| Crystal | Symmetry | System | measured | Functional | Atomic volume [Å³/atom] |
|---|---|---|---|---|---|
| MoHfCN | R3m | - | - | GGA-PBE | 11.2 |
| CsCl-type AlFe | - | -0.8% biaxial strain in the (001) plane | unstrained AlFe (Pm-3m): volume 12.32 Å³/atom (diffraction) | LDA | 11.0 |
| ZnMg2Se2Te | Immm | - | - | PET-OMat-S (machine-learned potential) | 22.3 |
| ReCrCa3Se7 | I4mm | - | - | PET-OMat-S (machine-learned potential) | 25.5 |
| LiInO2 | I41/amd | -1.2% biaxial strain in the (001) plane | - | RPBE | 11.9 |
| rocksalt LaAs | - | - | volume 29.09 Å³/atom (diffraction) | GGA-PBE | 29.7 |
| Co3Ti3GeSi2 | P-6 | -1.2% uniaxial strain along [1-100] | - | LDA | 12.4 |
| ZrAl2BaO6 | R32 | - | - | GGA-PBEsol | 10.8 |
| cubic double perovskite AgBa2O6I | - | at 9 GPa | - | GGA-PBEsol | 13.9 |
| In2NSb | P3m1 | - | - | r²SCAN | 23.2 |
| HfNbTi2Si4 | Pmmm | +1% biaxial strain in the (001) plane | - | GGA-PBEsol | 15.4 |
| AgAlS2 | P3m1 | +2% uniaxial strain along [1-100] | unstrained AgAlS2 (P3m1): volume 18.14 Å³/atom (diffraction) | r²SCAN | 18.5 |
| BiSbTe3 | R3m | at 4 GPa | - | GGA-PBEsol | 29.4 |
| Li2PbTiO4 | I-4m2 | - | - | LDA+U | 12.2 |
| tetragonal BaO2 | I4/mmm | +2% biaxial strain in the (110) plane | unstrained BaO2 (I4/mmm): volume 16.33 Å³/atom (diffraction) | GGA-PBE | 17.4 |
| ReNbS2Te2 | Pmn2_1 | -1.2% biaxial strain in the (001) plane | - | r2SCAN+D3(BJ) | 21.9 |
| ordered Cd0.75Zn0.25Te | Cm | +3% biaxial strain in the (001) plane | - | LDA | 32.8 |
| WS2 | P63/mmc | +1.2% biaxial strain in the (0001) plane | unstrained WS2 (P63/mmc): volume 17.68 Å³/atom (diffraction) | MACE-MPA-0+D3(BJ) (machine-learned potential) | 18.2 |
| NbW2ReS8 | Pmm2 | - | - | rev-vdW-DF2 | 17.9 |
| gamma′-Ni3Al | Pm-3m | - | - | GGA-PBEsol | 10.9 |
| FeB3N4 | P-6m2 | - | - | PBE+D3(BJ) | 10.2 |
| SnGeSi | P3m1 | - | - | PET-OMAD-S (machine-learned potential) | 25.4 |
| CuF | I4/mmm | - | - | SevenNet-l3i5 (machine-learned potential) | 11.9 |
| InAgLi4Si2 | R-3m | - | - | PET-OMat-S (machine-learned potential) | 15.5 |
| ZrHfGe2O8 | C222 | - | - | SevenNet-0+D3(BJ) (machine-learned potential) | 12.6 |
| NbWS3Te | P3m1 | - | - | PBE+D3(BJ) | 19.4 |
| Nb2Mo4IrPt | Pm | - | - | r²SCAN | 16.0 |
| CsCl-type LaHg | Pm-3m | - | volume 28.25 Å³/atom (diffraction) | r²SCAN | 29.7 |
| Ga2AlN3 | Cmcm | - | - | rev-vdW-DF2 | 10.9 |
| ZnGeN2 | P3m1 | - | ZnGeN2 (Pna21): volume 11.40 Å³/atom (diffraction) | PBE+D3(BJ) | 11.8 |
| δ-WN | P-6m2 | -1.5% biaxial strain in the (0001) plane | unstrained WN (P-6m2): volume 10.23 Å³/atom (diffraction) | PET-OMAD-S (machine-learned potential) | 9.9 |
| Cd5SSe2Te2 | R3m | -1% uniaxial strain along [0001] | - | GGA-PBE | 31.4 |